With r2SCANh, we obtain for ellisite (Tl3AsS3) (space group R3m) a formation enthalpy of -0.40 eV per atom.
Calculations on Mn2FeSiO5 (space group P-1) with r2SCAN+U yield a formation enthalpy of -2.19 eV per atom.
With r2SCAN+U, we obtain for LiNiO2 (space group C2) a formation enthalpy of -1.50 eV per atom. Experiment gives LiNiO2 (R-3m) a formation enthalpy of -593.2 kJ/mol (powder, 298 K, high-temperature oxide melt drop solution calorimetry).
Calculations on GdRh5 (space group P6/mmm) with DFT-PBE yield a formation enthalpy of -0.29 eV per atom.